Computed values

When Mn5FeSn2 [Amm2] (at 15 GPa) is calculated with rVV10, the computed VBM–CBM gap is 0.0 eV. Experiment gives unstrained VO2 (monoclinic M1, P21/c) a band gap of 0.7 eV (approximate, insulating phase below 68 C). We ran DFT (PBEsol) on vanadium dioxide [Pnnm, no. 58] (cell parameters taken from MnO2) and found that its computed VBM–CBM gap is 0.0 eV. When KLaTi2O6 [Amm2] (at 4 GPa) is calculated with HSEsol, the computed VBM–CBM gap is 3.3 eV. We ran DFT (PBEsol) on GaInAl2N4 (gallium indium aluminum nitride) [P4/mmm, no. 123] (2 GPa) and found that its computed VBM–CBM gap is 1.1 eV. We ran WC on rock-salt iron(II) oxide (+2.4% (111) biaxial strain, out-of-plane dimension fixed) and found that its computed VBM–CBM gap is 0.0 eV. In the lab, CuGaO2 (delafossite) at ambient pressure shows an optical gap of 3.6 eV (direct absorption edge). When CuGaO2 [Cmc21] (at 2.5 GPa) is calculated with DFT (PBEsol), the computed VBM–CBM gap is 0.0 eV. Experiment gives unstrained FeSi (P213) a band gap of 0.04 eV (approximate, correlated semiconductor, low-temperature gap). When epsilon-iron monosilicide [P2_13, no. 198] (-4.5% [111] uniaxial strain) is calculated with HSEsol (remark: doubtful: the step to a band edge, which was taken from another method's bands, may not hold here), the computed VBM–CBM gap is 1.2 eV. Measurements on In4Se3 (Pnnm) find a band gap of 0.64 eV (orthorhombic, direct). When tetraindium triselenide [Pnnm, no. 58] is calculated with DFT (PBEsol), the computed VBM–CBM gap is 0.0 eV. When the Pt-Al compound Pt3Al [Pm-3m, no. 221] is calculated with r2SCAN+rVV10, the computed VBM–CBM gap is 0.0 eV. When AlBN2 [P3m1] is calculated with HSEsol, the computed VBM–CBM gap is 2.9 eV. We ran LDA (VWN) on the Ni-Al compound NiAl2 [Fm-3m, no. 225] (cell parameters taken from RhAl2) and found that its computed VBM–CBM gap is 0.0 eV. Measurements on Cs2TiCl6 (Fm-3m) find an optical gap of 2.54 eV (film, optical absorption onset). When cesium hexachlorotitanate [Fm-3m, no. 225] (1.5 GPa) is calculated with PBE0, the computed VBM–CBM gap is 4.3 eV. In experiments on unstrained Na2In2GeS6 (Cc), the band gap is 3.17 eV (powder, 298 K, UV-vis diffuse reflectance). When Na2In2GeS6 [Cc, no. 9] (-0.8% [001] uniaxial strain) is calculated with PBEsol+D3(BJ), the computed VBM–CBM gap is 2.2 eV. We ran DFT (PBEsol) on CdZn3S3Se [R3m, no. 160] and found that its computed VBM–CBM gap is 1.4 eV. We ran HSE06 hybrid DFT on CoCdCr4O8 (cobalt cadmium chromium oxide) [F-43m, no. 216] (remark: not the ground state) and found that its computed VBM–CBM gap is 4.0 eV. We ran PW91 on C15 ZrCo2 [Fd-3m] (no spin) and found that its computed VBM–CBM gap is 0.0 eV. We ran DFT-LDA on TaWCSi [R3m] and found that its computed VBM–CBM gap is 0.0 eV. When LuBaPI2 [P-6m2] (at 6 GPa) is calculated with rVV10, the computed VBM–CBM gap is 0.4 eV. As measured, unstrained KTa0.5Nb0.5O3 (alloy) has a band gap of 3.6 eV. We ran HSE06@PBE on K2TaNbO6 [P4mm] (-0.75% uniaxial strain along [100]) and found that its computed VBM–CBM gap is 3.5 eV. We ran B3LYP on TiSi2O6 [C222, no. 21] (3 GPa) and found that its computed VBM–CBM gap is 6.3 eV. In experiments on SnGe7 (alloy, Fd-3m), the band gap is 0.44 eV (film, 295 K, micro-photoluminescence peak of the direct band-edge emission). When SnGe7 [P3m1] is calculated with DFT (PBEsol), the computed VBM–CBM gap is 0.0 eV. As measured, Mg0.25Zn0.75O (alloy, wurtzite, P63mc) has a band gap of 3.8 eV (film, 300 K, optical absorption). We ran r2SCAN+D3(BJ) on MgZn3O4 [Amm2] and found that its computed VBM–CBM gap is 1.7 eV. We ran DFT-LDA on Ti2Pd2AlP (titanium palladium aluminum phosphide) [R3m, no. 160] and found that its computed VBM–CBM gap is 0.6 eV. We ran HSE03 on Si3As4 [P31c, no. 159] (-3.6% (0001) biaxial strain, out-of-plane dimension fixed) (remark: doubtful: the step to a band edge, which was taken from another method's bands, may not hold here) and found that its computed VBM–CBM gap is 0.3 eV.